First-principles data

* ordered LiTa0.5Nb0.5O3 in R-3, rhombohedral, -3% [11-20] uniaxial strain: DFT (PBEsol) E_strained − E_unstrained 6.986 meV/atom, axial stress under uniaxial loading (tensile positive) -6.662 GPa
* Pd in Fm-3m, at 1.5 GPa: DFT (PBE) average volume per atom 15 Å3/atom; vs measured: Pd (Fm-3m) at ambient pressure: volume 14.71 Å³/atom (diffraction)
* TiVO3 in R-3, rhombohedral, +1% (11-20) biaxial strain: WC net magnetic moment μ 0.0 μB/atom
* TaSnPt2S8 in P2/m, monoclinic, with the lattice vectors of TaSnPt2Se8: r²SCAN+D3(BJ) ⟨d_NN⟩ 2.459 Å, mean bond length between the S site and its 3 nearest neighbours 2.506 Å